According to DFT (PBE), Zn$_{6}$STe$_{5}$ [Cm, #8] (biaxial ε$_{∥}$ = -1%, (010) plane) has a volume of 27.3 Å³/atom.
At the MACE-MPA-0 (machine-learned potential) level, RuCo$_{3}$Ge$_{2}$Si$_{2}$ [Cm, #8] (biaxial ε$_{∥}$ = -3%, (001) plane) shows a volume of 12.9 Å³/atom.
As measured, unstrained C (R-3m) has a volume of 8.74 Å³/atom (diffraction). At the GFN1-xTB (tight binding) level, rhombohedral graphite (carbon) (biaxial ε$_{∥}$ = +1.5%, (0001) plane) shows a volume of 8.8 Å³/atom.
In the lab, unstrained YNbO4 (C2/c) shows a volume of 12.36 Å³/atom (diffraction). At the DFT (PBEsol) level, YNbO4 [P21/c] (-1.2% biaxial strain in the (001) plane) shows a volume of 12.8 Å³/atom.
Measurements on unstrained InSb (F-43m) find a volume of 33.98 Å³/atom (diffraction). According to PET-OMAD-S (machine-learned potential), indium(III) antimonide [Immm, #71] (biaxial ε$_{∥}$ = -0.5%, (100) plane) has a volume of 26.5 Å³/atom.
When Cu (Fm-3m) is measured, the volume is 11.81 Å³/atom (diffraction). According to DFT (PBEsol), copper has a volume of 11.2 Å³/atom.
According to DFT (r2SCAN), Sr$_{2}$HfTiO$_{6}$ [I4/m, #87] has a volume of 12.8 Å³/atom.
At the DFT (r2SCAN) level, HfMo$_{2}$N$_{3}$ [C2/m, #12] (uniaxial strain ∥ [010]: -0.8%) shows a volume of 10.6 Å³/atom.
At the AM05 level, ScAl$_{2}$N$_{3}$ [P3m1, #156] (biaxial ε$_{∥}$ = +1%, (0001) plane) shows a volume of 12.0 Å³/atom.
According to r2SCAN+D3(BJ), Nb$_{2}$CN [Pm, #6] (biaxial ε$_{∥}$ = -3%, (100) plane) has a volume of 10.5 Å³/atom.
According to WC, GaAlBi2 [P-4m2] has a volume of 31.8 Å³/atom.
At the DFT (PBEsol) level, Pb$_{2}$CdTe$_{3}$ [P-3m1, #164] shows a volume of 31.0 Å³/atom.
At the PET-OMat-S (machine-learned potential) level, FePtPdNi [Pmmm] (-1.2% biaxial strain in the (100) plane) shows a volume of 13.4 Å³/atom.
Measurements on Be (P63/mmc) at ambient pressure find a volume of 8.11 Å³/atom (diffraction). According to DFT (PBEsol), beryllium [P6$_{3}$/mmc, #194] (at a pressure of 4 GPa) has a volume of 7.6 Å³/atom.
According to PET-OMat-S (machine-learned potential), ZrTiPb2 [Pmma] has a volume of 23.0 Å³/atom.
According to DFT (PBE), Li2NbOsSe6 [R3] has a volume of 20.9 Å³/atom.